First-principles data

With PBE+D3(BJ), we obtain for rhombohedral GeSiN₂ in R3m a cell length a of 2.945 Å, a cell parameter along the c axis of 21.02 Å, a calculated density of 4.062 g/cm^3, a mean nearest-neighbour distance of 1.820 Å, a d_min(Ge–first shell) of 2.011 Å and a largest Ge–ligand distance in the first coordination shell of 2.011 Å.
Calculations on rhombohedral AgBiS₂ in R3̄m with PBE yield a V/N of 22.6 Å^3/atom. As measured, AgBiS2 (P-3m1) has a volume of 22.79 Å³/atom (diffraction).
Calculations on cubic perovskite BaZrO₃ with HSEsol yield a theoretical minimum direct energy gap of 4.871 eV. When it is measured, the smallest direct gap is 5.3 eV (cubic perovskite, Gamma-Gamma).
Calculations on trigonal BaSr₂Hf₃O₉ in P3̄m1 with AM05 yield a formation enthalpy of -3.54 eV atom⁻¹.
Calculations on orthorhombic CuInSSe in Pmm2 with PBEsol yield a largest Se–ligand distance in the first coordination shell of 2.589 Å.
With rigid-ion Morse (force field), we obtain for monoclinic ZrTi₂GeO₈ in P2 (+3% [010] uniaxial strain) a V/N of 11.9 Å^3/atom.
Calculations on anhydrite II (CaSO₄) (+1.6% [100] uniaxial strain) with PBEsol yield a V/N of 12.8 Å^3/atom. In experiments on unstrained CaSO4 (Cmcm), the volume is 12.73 Å³/atom (diffraction).
With SevenNet-l3i5 (machine-learned potential), we obtain for monoclinic Ti₂TaVC₄ in C2/m a compression modulus of 270 GPa.
Calculations on NbMo5 in Cmmm with LDA yield a V/N of 15.4 Å^3/atom.
With WC, we obtain for a 2D form of GeBi₂S₂Te₂ (in-plane uniaxial ε = +3.2%, ⊥ shortest lattice translation, other dimensions kept constant) (remark: doubtful) an IP of 5.48 eV.
With EAM (force field), we obtain for rhombohedral Fe₂Co₃Ni₃ in R3̄m (remark: without LO-TO splitting) a highest Γ-point phonon frequency of 281 cm-1.
With PBEsol, we obtain for trigonal Hg₂AgF₃ in P3̄m1 a V/N of 14.9 Å^3/atom.